| crystal | space group | method | estimated Ce³⁺ 5d→4f emission energy [eV] |
|---|---|---|---|
| NaYSiO4 | Pnma | an estimate of Ce³⁺'s light (PBEsol ΔSCF and a learned potential's force constants, scaled to measurement) | 3.21 |
| Ba2H2LuO4Sc | P3_121, no. 152 | an estimate of Ce³⁺'s light (PBEsol ΔSCF and a learned potential's force constants, scaled to measurement) | 1.76 |
| Ca2Se4Si | Pnma, no. 62 | an estimate of Ce³⁺'s light (PBEsol ΔSCF and a learned potential's force constants, scaled to measurement) | 2.36 |
| Ca3Li4N6Si2 | C2/m, no. 12 | an estimate of Ce³⁺'s light (r2SCAN+U ΔSCF and a learned potential's force constants, scaled to measurement) | 1.45 |
| Al2CaLi2N2O2 | P4_2/m, no. 84 | an estimate of Ce³⁺'s light (r2SCAN+U ΔSCF and a learned potential's force constants, scaled to measurement) | 2.32 |
| CaN2Si | Pca2_1, no. 29 | an estimate of Ce³⁺'s light (r2SCAN+U ΔSCF and a learned potential's force constants, scaled to measurement) | 1.92 |
| YAlBr6 | P-1 | an estimate of Ce³⁺'s light (r2SCAN+U ΔSCF and a learned potential's force constants, scaled to measurement) | 3.33 |
| AlBaFO4Sr2 | I4/mcm, no. 140 | an estimate of Ce³⁺'s light (r2SCAN+U ΔSCF and a learned potential's force constants, scaled to measurement) | 3.27 |